[LAK] TiB (titanium monoboride) [Pnma, #62]: mean atomic volume = 10.8 Å³/atom [measured: volume = 10.67 Å³/atom (diffraction)]
[LAK] YbB6 (ytterbium hexaboride) [Pm-3m, #221]: ΔEf = -0.46 eV atom⁻¹
[SCAN] C40 chromium disilicide: a-axis lattice constant = 4.368 angstrom, lattice parameter c = 6.288 angstrom [measured: a = 4.42 Å (γ hP9)]
[AM05] pyrophanite (MnTiO3) [R-3] (remark: without LO-TO splitting): highest phonon wavenumber at q = 0 (without LO–TO splitting) = 630 1/cm [measured: highest zone-centre phonon = 684 cm⁻¹ (ilmenite, ceramic, 300 K, Raman spectroscopy)]
[revPBE] K2Mo2O7 (potassium dimolybdate) [P-1, #2] (remark: it relaxed far from the starting structure): mean atomic volume = 19.0 Å³/atom [measured: volume = 15.79 Å³/atom (diffraction)]
[HSEsol] monoclinic Cu2GeS3 [Cc]: calculated VBM–CBM gap = 1.39 eV [measured: band gap = 1.65 eV (powder, 295 K, quantum-efficiency edge)]
[PBEsol] rock-salt lithium iodide: calculated VBM–CBM gap = 4.31 eV [measured: band gap = 5.9 eV]
[PBE] CdSb (cadmium antimonide) [Pbca, #61]: a-axis lattice constant = 6.606 angstrom, unit cell dimension b = 8.395 angstrom, lattice parameter c = 8.738 angstrom [measured: a = 6.471 Å (286 K, on the paper's own axes)]
[vdW-DF-cx] CsLaP4O12 [P21]: ΔEf = -2.52 eV atom⁻¹
[r2SCAN+D4] V4O7 [P-1]: spin moment per V atom = 1.28 Bohr magnetons
[r2SCAN] SrAl2O4 [P21]: cohesive energy (Ec) = 6.23 eV atom⁻¹
[optB86b-vdW] tetragonal scheelite BVO: calculated min. direct gap = 2.20 eV
[HSEsol] beta-silver iodide: mean atomic volume = 34.2 Å³/atom [measured: volume = 34.03 Å³/atom (diffraction)]
[B3LYP] Hg3Tl2Te4 [C2/c, #15], after r2SCAN+rVV10 structural relaxation (remark: it relaxed far from the starting structure): calculated min. direct gap = 1.63 eV [measured: optical gap = 0.9 eV (at an unstated temperature)]
[LDA] Co3Lu [R-3m, #166]: net magnetic moment μ = 0.31 Bohr magnetons per atom
[PBE0] YAlO3 (yttrium orthoaluminate) [Pnma, #62] (remark: of the electrons alone, at long wavelengths): refractive index = 1.92, optical anisotropy Δn = 0.0255 [measured: refractive index = 1.97 (mean index), size of the birefringence = 0.017 (single crystal, at 589 nm)]